First-principles data

We ran r2SCAN+rVV10 on CsS2O3 (C2) and found that its net spin moment is 0.00 μB per atom.
When BaNbO3 (Pm-3m) is measured, the volume is 13.18 Å³/atom (diffraction). When cubic perovskite BaNbO3 (Pm-3m, No. 221) is calculated with HSE06, the cell volume per atom is 13.6 Å³ per atom.
We ran r2SCAN+rVV10 on monoclinic Rb2Tl2TiO4 (P21/c, No. 14) and found that its net spin moment is 0.00 μB per atom.
When tetragonal Li5Ir2 (P4/mbm, No. 127) is calculated with r2SCAN+rVV10, the ρ is 6.75 g/cm3, the formation energy ΔEcp relative to the most competing phases is 47 meV per atom, the energy of cohesion is 3.46 eV per atom and the DOS at the Fermi level is 0.26 per eV per atom.
When cubic perovskite NaMgF3 is calculated with HSE06, the calculated energy band gap is 8.27 eV.
We ran r2SCAN+D4 on tetragonal BiOCl (P4/nmm) and found that its εs is 45.1.
When cubic NaLiSr2H6 (Fm-3m, No. 225) is calculated with r2SCAN+rVV10, the heat of formation is -0.51 eV per atom.
When tetragonal CsFeP (P4/nmm, No. 129) is calculated with PBEsol, the heat of formation is -0.49 eV per atom.
We ran the Wannier-Mott model (on r2SCAN's masses and permittivity) on hexagonal Sr2CuAsF2 (P63/mmc, No. 194) and found that its exciton radius in the hydrogenic Wannier-Mott model is 17.6 angstrom and its Wannier–Mott exciton Rydberg energy Ry* is 0.072 eV.
When hexagonal BaSrTi2O6 (P63/mmc, No. 194) is calculated with r2SCAN+rVV10, the net spin moment is 0.00 μB per atom.
When Bi2O3 (P21/c) is measured, the formation enthalpy is -138 kcal/mol (298 K). We ran r2SCAN+rVV10 on trigonal Bi2O3 (P-3m1, No. 164) and found that its heat of formation is -1.26 eV per atom.
When orthorhombic LiSrIn4 (Cmcm, No. 63) is calculated with r2SCAN, the ρ is 6.01 g/cm3, the formation energy ΔEcp relative to the most competing phases is 59 meV per atom, the energy of cohesion is 2.56 eV per atom and the DOS at the Fermi level is 0.33 per eV per atom.
Experiment gives KH (Fm-3m) a density of 1.43 g/cm³ (rock salt, X-ray density) and a cohesive energy of 1.89 eV per atom. When B1 KH is calculated with r2SCAN+rVV10, the ρ is 1.50 g/cm3, the formation energy ΔEcp relative to the most competing phases is -88 meV per atom and the energy of cohesion is 1.94 eV per atom.
We ran r2SCAN+rVV10, from the optical spectrum on hexagonal YNi4B (P6/mmm, No. 191) and found that its Drude plasma frequency is 3.68 eV.
Measurements on ErTaO4 (P2/c) find a volume of 12.17 Å³/atom (diffraction). We ran r2SCAN on tetragonal ErTaO4 (I41/amd, No. 141) and found that its cell volume per atom is 14.3 Å³ per atom.
We ran a fit to the RPA's screening (on r2SCAN's bands) on orthorhombic Ga8P6Se2S (C2221, No. 20) and found that its screening parameter μ is 1.22 Å⁻¹.